Computed values

CsGaS2-mC16 was studied in PBE+D3(BJ) (remark: doubtful: it includes the strain energy of another functional's geometry), where its formation energy equals -1.14 eV per atom.
Within PBE, TaNb2N3 (10-10) in P-62m (13.4-Å-thick slab) is found to have a surface energy of 2.57 J/m².
Within MACE-MPA-0+D3(BJ) (machine-learned potential), the Pb_{In} defect (site 2 of 3) in In3Al2As5 in R3m (site fraction 1/12) is found to have a substitution energy of 1.09 eV.
SrN2 in I4/mmm was studied in PBE, where its volume equals 15.6 Å³ per atom.
NaH in Fm-3m was studied in rev-vdW-DF2, where its bulk modulus equals 28 GPa. Experimentally, it has a bulk modulus of 19.4 GPa (powder, high-pressure X-ray diffraction).
The (100) surface of IrPtGe2 in Pmn21 (7.3 Å film) was studied in LDA, where its density of states within about 0.2 eV of the Fermi level equals 0.567 states/eV per atom.
Te5Se in C2 was studied in LDA, where its volume equals 30.6 Å³ per atom.
Within r²SCAN, the B_{C} defect in Hf2TiCN2 in P3m1 (site fraction 1/4) is found to have a substitution energy of 0.95 eV.
The B_{Si} defect in ZnSnSi2O7 in C2 (site fraction 1/6) was studied in PET-OMat-S+D3(BJ) (machine-learned potential), where its substitution energy equals 3.73 eV.
The Al_{Si} defect in Si4Ge3C in P-43m (doped with 12.5% aluminum) was studied in PBE, where its density of states within about 0.4 eV of the Fermi level equals 0.210 states/eV per atom.
Within r²SCAN, Co6Ni2Si3Ge in Pm is found to have a mean distance from Ge to its 10 nearest neighbours of 2.436 Å and a mean distance from Si to its 10 nearest neighbours of 2.404 Å.
Within LDA, the (110) surface of zinc-blende SiGe in F-43m (9.9 Å film, hydrogen-capped) is found to have an electron affinity of 3.26 eV.
The W_{Nb} defect in Ba3SrNb2O9 in P-3m1 (site fraction 1/4) was studied in HSE06 (remark: doubtful), where its net spin moment of the cell equals 1 μB and its largest spin moment on one atom equals 0.710 μB.
ZrWN2 in P-6m2 was studied in BLYP, where its density of states within about 0.4 eV of the Fermi level equals 0.374 states/eV per atom.
A free-standing 2D crystal of MoW2SeS5 was studied in HSE06 (remark: doubtful), where its electron affinity equals 3.63 eV.
A free-standing 2D crystal of BN in Fmm2 (4-layer stack) was studied in rev-vdW-DF2, where its electron affinity equals 2.21 eV. Measurements on BN (cubic, F-43m) find an electron affinity of -0.3 eV.
Within PBE, Ga3Al2As5 (100) in Imm2 (8.1-Å-thick slab) is found to have a surface energy of 0.62 J/m².
Within PBE+D3(BJ), the neutral Mg_{Zn} defect in MgZnCl4 in P2/m (24-atom supercell, referenced to the pure elements) is found to have a formation energy of -2.45 eV.
hcp Cu (0001) (12.5-Å-thick slab) was studied in LDA, where its work function equals 5.25 eV. In experiments on Cu (phase not stated), the work function is 4.65 eV (clean surface in vacuum).
alpha-quartz GeO2 (0001) (5.8-Å-thick slab) was studied in PBE, where its computed smallest direct gap equals 1.906 eV. Measurements on bulk GeO2 (hexagonal, quartz type, P3121) find a band gap of 6.6 eV.
Within PBE, the B_{C} defect (site 1 of 3) in moissanite-6H (SiC) (doped with 4.17% boron) is found to have a computed widest gap near the Fermi level of 1.360 eV and a computed gap between filled and empty levels of 0.000 eV. In the lab, undoped SiC (6H, P63mc) shows a band gap of 3.0 eV (UV-Vis-NIR transmission).
A free-standing 2D crystal of WSSe in Cm (layer count 1) was studied in r2SCAN+D3(BJ), where its computed band gap equals 1.81 eV. Experimentally, WSSe (P3m1) has an optical gap of 1.84 eV (film, 1 layer, photoluminescence band centre).
Within PBE, Ta2NbC3 (010) in Immm (9.0-Å-thick slab) is found to have a work function of 3.53 eV.
W2GeSi3 (010) in Amm2 (6.9-Å-thick slab) was studied in PET-MAD-S 1.6 (machine-learned potential), where its surface energy equals 2.04 J/m².